Calculated properties

When a neutral Zr vacancy defect (Vac_Zr) in ZrNi4Ga (space group F-43m, #216) (24-atom host supercell) is calculated with HISS, the density of states within about 0.4 eV of the Fermi level is 0.490 states/eV per atom. We ran r2SCAN on Ge4Si3C (space group Cm, #8) and found that its density of states within about 0.4 eV of the Fermi level is 0.057 states/eV per atom. When Nb3WCr8 (space group P3m1) is calculated with optB88-vdW, the density of states within about 0.4 eV of the Fermi level is 1.264 states/eV per atom. We ran LDA on Y6C3Se2 (space group C2/m, #12) and found that its density of states within about 0.4 eV of the Fermi level is 0.403 states/eV per atom. We ran r2SCAN on Ir-site Mo (Mo_Ir) (12-fold site) in Ir3Si (space group I4/mcm, #140) (substituted fraction x = 1/24) and found that its density of states within about 0.4 eV of the Fermi level is 0.574 states/eV per atom. We ran HSE06 on Ga substituting for Cr in AlB2-type CrB2 (space group P6/mmm) (1 in 8) and found that its density of states within about 0.4 eV of the Fermi level is 0.162 states/eV per atom, its spin polarisation near the Fermi level is 11.31 %, its net spin moment of the cell is 16.25 μB and its largest spin moment on one atom is 2.479 μB. When Pb substituting for Pt in A15 V3Pt (space group Pm-3n) (1 in 8) is calculated with LDA, the density of states within about 0.4 eV of the Fermi level is 1.221 states/eV per atom. We ran r2SCAN on Ag-site Au (Au_Ag) (next to 12 Ag) in PtAg4 (space group R-3m, #166) (substituted fraction x = 1/28) and found that its density of states within about 0.4 eV of the Fermi level is 0.315 states/eV per atom. We ran HSE06 on a neutral Ru vacancy (next to 4 Nb and 8 Ru) in TiNbRu6 (space group P4/mmm) (32-atom cell) and found that its density of states within about 0.4 eV of the Fermi level is 0.909 states/eV per atom. When La5Ga2 (space group C2/c) is calculated with HSE06, the density of states within about 0.4 eV of the Fermi level is 0.906 states/eV per atom. When Ni4ZnAl (space group C2/m) is calculated with r2SCAN, the density of states within about 0.4 eV of the Fermi level is 1.014 states/eV per atom. We ran HSE06 on a neutral Pt-on-In antisite in Pt3In (space group P63/mmc) (24-atom cell) and found that its density of states within about 0.4 eV of the Fermi level is 0.744 states/eV per atom. When L12 MnPt3 (space group Pm-3m) is calculated with HSE06, the density of states within about 0.4 eV of the Fermi level is 0.507 states/eV per atom and the largest spin moment on one atom is 4.338 μB. Experiment gives MnPt3 (Pm-3m) an ordered moment of 3.6 μB (for Mn, 77 K, neutron diffraction with magnetization). When Ca2Pd3AuGa4 (space group P-4m2) is calculated with PBEsol, the density of states within about 0.4 eV of the Fermi level is 0.510 states/eV per atom. When SrIrSi (space group P213, #198) is calculated with r2SCAN, the density of states within about 0.4 eV of the Fermi level is 0.557 states/eV per atom. We ran BEEF-vdW on Ta-site Sn (Sn_Ta) (next to 5 Si, 2 Ta and 8 V) in Ta3NbV6Si6 (space group Amm2, #38) (substituted fraction x = 1/6) and found that its density of states within about 0.4 eV of the Fermi level is 0.777 states/eV per atom. We ran optB88-vdW on P substituting for Te (site 2 of 7) in HfPd3Te7Se (space group P3m1) (1 in 21) and found that its density of states within about 0.4 eV of the Fermi level is 0.449 states/eV per atom. When a neutral Ir antisite on the Ga site (Ir_Ga) in SrRuIrGa2 (space group I-4m2, #119) (25-atom host supercell) is calculated with HISS, the density of states within about 0.4 eV of the Fermi level is 0.398 states/eV per atom. When BiSb2GaTe6 (space group P1, #1) is calculated with rVV10, the density of states within about 0.4 eV of the Fermi level is 0.191 states/eV per atom. We ran LDA on a neutral Ru vacancy defect (Vac_Ru) (next to 12 Mn, 3 Nb and 1 Ru) in NbMn8Ru3 (space group P3m1, #156) (36-atom host supercell) and found that its density of states within about 0.4 eV of the Fermi level is 1.199 states/eV per atom. When a neutral Rh antisite on the Ga site (Rh_Ga) (site 1 of 3) in HfRh4Ga3 (space group P4/mmm, #123) (32-atom host supercell) is calculated with r2SCAN, the density of states within about 0.4 eV of the Fermi level is 0.405 states/eV per atom. We ran r2SCAN on Hf2Zr2NbS10 (space group P-3m1) and found that its density of states within about 0.4 eV of the Fermi level is 0.188 states/eV per atom. When a neutral Zr vacancy defect (Vac_Zr) in Zr2CoNi9 (space group P4/mmm, #123) (48-atom host supercell) is calculated with PBEsol, the density of states within about 0.4 eV of the Fermi level is 0.938 states/eV per atom, the spin polarisation near the Fermi level is -48.83 % and the largest spin moment on one atom is 2.002 μB. When Pd3NiSe6 (space group R3) is calculated with r2SCAN (remark: doubtful), the density of states within about 0.4 eV of the Fermi level is 0.481 states/eV per atom. When a neutral vanadium antisite on the Al site in Zr2V3Al (space group R-3m, #166) (24-atom host supercell) is calculated with r2SCAN, the density of states within about 0.4 eV of the Fermi level is 1.368 states/eV per atom. We ran HSE12s on Zr-site Sr (Sr_Zr) in Co2ZrSi2 (space group I4/mmm, #139) (substituted fraction x = 1/5) and found that its density of states within about 0.4 eV of the Fermi level is 0.271 states/eV per atom. We ran PBEsol on a neutral Ru vacancy defect (Vac_Ru) in RuCo2Cu (space group P4/mmm, #123) (32-atom host supercell) and found that its density of states within about 0.4 eV of the Fermi level is 1.241 states/eV per atom, its spin polarisation near the Fermi level is -29.86 %, its net spin moment of the cell is 34.85 μB and its largest spin moment on one atom is 1.706 μB. When Sc5AsSe4 (space group Immm, #71) is calculated with N12, the density of states within about 0.4 eV of the Fermi level is 0.597 states/eV per atom. When Y2ScIrGa3SnGe (space group Pm, #6) is calculated with HSE06, the density of states within about 0.4 eV of the Fermi level is 0.237 states/eV per atom and the energy of mixing from Y2ScIrGa3Ge2 and Y2ScIrGa3Sn2 in the Amm2 structure is 9.171 meV/atom. When Nb2TiSnS4Se4 (space group C2/m, #12) is calculated with HSE06, the density of states within about 0.4 eV of the Fermi level is 0.294 states/eV per atom. When a neutral Cu vacancy defect (Vac_Cu) in Ru2NiCu (space group P4/mmm, #123) (36-atom host supercell) is calculated with HSE12s, the density of states within about 0.4 eV of the Fermi level is 0.763 states/eV per atom. When a neutral Nb antisite on the Ta site (Nb_Ta) in TaNb7N4 (space group P3m1, #156) (48-atom host supercell) is calculated with OFR2, the density of states within about 0.4 eV of the Fermi level is 0.435 states/eV per atom.